Crystal  Symmetry  System  Theory  Result  measured
ordered Sr₀.₅Ca₀.₅PdO₃  Amm2  -0.8% uniaxial strain along [010]  r2SCAN  hole mass (harmonic mean over directions) 2.188 m_e; energy relative to the unstrained cell 0.742 meV/atom; uniaxial stress, positive in tension -2.259 GPa  -
IrNiSi  P4/nmm  -  WC  density of states within about 0.2 eV of the Fermi level 0.788 states/eV per atom  -
GeSeTe  Immm  at 4.5 GPa  HSE06+D3(BJ)  volume 26 Å³ per atom  -
Zr₃WSe₈  R3̄m  -  r2SCAN+rVV10  calculated band gap 0.0 eV  -
Pt2Te3  R-3m  -  SCAN  calculated band gap 0.0 eV  -
NaLi₂LuP₂  P3̄m1  -  MACE-MPA-0 (machine-learned potential)  volume 18 Å³ per atom  -
V2Cr2Al5  Immm  -1% biaxial strain in the (001) plane  rVV10  magnetic moment 0.2 μB per atom  -
fcc Ag  -  -  PBEsol  volume 17 Å³ per atom  volume 17.05 Å³/atom (293 K, diffraction)
Cu6AlGaPtO8  F-43m  -  PBEsol  volume 12 Å³ per atom  -
NaO  Cmce  -  PBEsol  volume 13 Å³ per atom  NaO (P-62m): volume 12.40 Å³/atom (diffraction)
α-Cr  -  -  PBEsol  density of states within about 0.2 eV of the Fermi level 0.696 states/eV per atom; mean Fermi velocity 5.399 10⁵ m/s; shear modulus (Hill average) 134.7 GPa; Young's modulus (Hill average) 349.1 GPa; elastic constant C11 540.6 GPa; elastic constant C12 157.5 GPa  shear modulus 115 GPa (bcc, polycrystal), Young's modulus 280 GPa (bulk), C11 339.8 GPa (bcc, 298 K), C12 66 GPa (single crystal)
Co₂B₃  P6₃/mmc  -  RPA@r2SCAN  formation energy 0.0 eV per atom  -
CsRb3Gd4Te8  R-3m  -  MACE-MPA-0 (machine-learned potential)  shear modulus (Hill average) 14.09 GPa; Young's modulus (Hill average) 35.49 GPa; elastic constant C11 44.58 GPa; elastic constant C12 12.01 GPa; elastic constant C13 15.75 GPa; elastic constant C33 44.88 GPa  -
MgBe₃S₃Se  Pmm2  -  r2SCAN  density 2.764 g/cm³; mean distance to the nearest neighbour 2.189 Å; lattice constant a 3.604 Å; lattice constant b 3.605 Å; lattice constant c 10.47 Å; mean distance from the Mg site to its 4 nearest neighbours 2.402 Å  -
Sc₂SnO  P6₃/mmc  -  r2SCAN  density of states within about 0.2 eV of the Fermi level 0.451 states/eV per atom  -
MoGe2  P6222  -  PBEsol+DMFT  largest lasting moment of a d shell in the paramagnet 0.000 μB; largest instantaneous moment of a d shell 1.726 μB; mass enhancement of the quasiparticles 1.072  -